First-principles data

Calculations on Sr2Mn3O5 [C2/m, No. 12] with r2SCAN yield a maximum spin magnetic moment on a single atom of 4.370 Bohr magnetons.
With PW91+U, we obtain for InFe3O6 [R3, No. 146] a maximum spin magnetic moment on a single atom of 4.305 Bohr magnetons.
With PBE+U, we obtain for Eu5Sn2As6 [Pbam] a maximum spin magnetic moment on a single atom of 6.730 Bohr magnetons.
Experiment gives unstrained MnI2 (trigonal, P-3m1) an ordered moment of 4.6 μB (for Mn, 1.3 K). Calculations on manganese diiodide [C2/m, No. 12] (uniaxial [010] strain of -1.6%) with LDA yield a maximum spin magnetic moment on a single atom of 4.341 Bohr magnetons, a hole effective mass mh* harmonically averaged over directions of 0.599 mₑ, a strain energy of 1.341 meV atom⁻¹ and an axial stress under uniaxial loading (tensile positive) of -0.876 GPa.
Calculations on MgFe3Hg3O8 [C2/m] with r2SCAN yield a maximum spin magnetic moment on a single atom of 4.030 Bohr magnetons.
With PBE, we obtain for TaNiAl [Amm2] a maximum spin magnetic moment on a single atom of 0.000 Bohr magnetons.
With PBE0, we obtain for neodymium oxybromide [Cmme, No. 67] (uniaxial [100] strain of -0.75%) a maximum spin magnetic moment on a single atom of 2.836 Bohr magnetons.
With r2SCAN, we obtain for Ca2FeNi3O8 [Pc, No. 7] a maximum spin magnetic moment on a single atom of 4.080 Bohr magnetons.
Calculations on Mn2SeSO8 [Amm2] (+1% biaxial strain in the (001) plane) with PBE+U yield a maximum spin magnetic moment on a single atom of 4.685 Bohr magnetons.
Calculations on Li6Cr2MnF18 [P-3m1, No. 164] with PBE+U yield a maximum spin magnetic moment on a single atom of 3.000 Bohr magnetons.
As measured, unstrained FeAs (MnP type, Pnma) has an ordered moment of 0.5 μB (for Fe, double helix magnetic order). Calculations on MnP-type FeAs [Pnma] (+2.4% biaxial strain in the (010) plane) with PBE yield a maximum spin magnetic moment on a single atom of 1.273 Bohr magnetons and a mean in-plane normal stress in the tension-positive convention of 5.897 GPa.
With PBEsol+U, we obtain for Li2MnF5 [C2/c, No. 15] (uniaxial [010] strain of +2%) (remark: not the ground state) a maximum spin magnetic moment on a single atom of 3.697 Bohr magnetons.
Calculations on σ-Ni2P2O7 [P21/c] (+2% biaxial strain in the (001) plane) with PBEsol (remark: not the ground state) yield a maximum spin magnetic moment on a single atom of 1.623 Bohr magnetons, a strain energy of 4.476 meV atom⁻¹ and a mean in-plane normal stress in the tension-positive convention of 3.700 GPa.
With PBE+U, we obtain for Na6Mn2O7 [Pc, No. 7] a maximum spin magnetic moment on a single atom of 3.640 Bohr magnetons.
In the lab, unstrained NaMnAs (P4/nmm) shows an ordered moment of 4.01 μB (powder, for Mn, 14 K, neutron diffraction). With PBEsol, we obtain for NaMnAs [P4/nmm, No. 129] ((110) in-plane biaxial strain of +2.4%, no out-of-plane cell relaxation) a maximum spin magnetic moment on a single atom of 3.401 Bohr magnetons, a strain energy of 6.012 meV atom⁻¹ and a mean in-plane normal stress in the tension-positive convention of 2.065 GPa.
Calculations on copper cobaltite spinel with PBE yield a maximum spin magnetic moment on a single atom of 0.266 Bohr magnetons.